Simulation summary

formula & space group & functional & remark & cell volume per atom [A^3/atom] & measured \\
\hline
IrCu$_6$ & P$\bar{1}$, triclinic & DFT-r2SCAN & - & 12.0 & - \\
Sc$_2$VAsO$_8$ & I$\bar{4}$m2, tetragonal & PBEsol+U & - & 11.7 & - \\
MoCo$_5$Pt$_6$ & Immm, orthorhombic & EAM (force field) & - & 13.3 & - \\
Cu$_3$Ag$_4$AuAl & Cm, monoclinic & EAM (force field) & - & 15.5 & - \\
ordered Mo$_{0.75}$W$_{0.25}$Pt$_2$ & C2/m, monoclinic & DFT-r2SCAN & - & 15.2 & - \\
LaAu$_4$Ag$_2$ & I4/mmm, tetragonal & DFT-PBEsol & - & 19.5 & - \\
TiBi & P2$_1$3, cubic & HSE12s & - & 21.1 & - \\
FeSbSe & P21/c & DFT-r2SCAN & - & 18.0 & - \\
HfSiSe$_4$ & I4$_1$/a, tetragonal & DFT-HSE06 & - & 21.6 & - \\
palladium & Cmcm, orthorhombic & DFT-PBEsol & - & 14.6 & Pd (Fm-3m): volume = 14.71 Å³/atom (diffraction) \\
ZrPt$_4$S$_5$Se$_5$ & Cm, monoclinic & SevenNet-l3i5+D3(BJ) (machine-learned potential) & - & 19.9 & - \\
α-RuP4 & P21/c & DFT-r2SCAN & - & 15.5 & RuP4 (P-1): volume = 15.44 Å³/atom (diffraction) \\
Mg2NbPd3 & P4/mmm & DFT-PBEsol & - & 15.5 & - \\
La$_2$ScAg & P4mm, tetragonal & DFT-r2SCAN & - & 28.7 & - \\
ordered Cd$_{0.25}$Zn$_{0.75}$S & R3m, rhombohedral & Stillinger-Weber (force field) & - & 21.0 & - \\
CaZnSn & Pnma & DFT-PBEsol & - & 23.0 & CaZnSn (P63mc): volume = 23.86 Å³/atom (diffraction) \\
La$_4$NiPdN$_4$ & Cmmm, orthorhombic & N12 & - & 17.0 & - \\
Sr$_2$CdSb$_2$ & Cmc2$_1$, orthorhombic & DFT-HSE06 & - & 34.1 & - \\
Mg$_5$Zn & R32, rhombohedral & PET-OMAD-S (machine-learned potential) & - & 20.6 & - \\
MoTlOI$_4$ & C2, monoclinic & r2SCAN+rVV10 & not the ground state & 32.0 & - \\
Ti$_2$HfMoC$_4$ & C2/m, monoclinic & DFT-PBEsol & - & 10.5 & - \\
Sn2HgBi2 & P-1 & MACE-MPA-0 (machine-learned potential) & doubtful: it relaxed to a cell whose proportions differ from the given one's by over 8% & 30.3 & - \\
K2AgAuC4 & Pmmm & SevenNet-0 (machine-learned potential) & - & 26.1 & - \\
NaAcPo$_2$ & R$\bar{3}$m, rhombohedral & DFT-PBEsol & - & 37.8 & - \\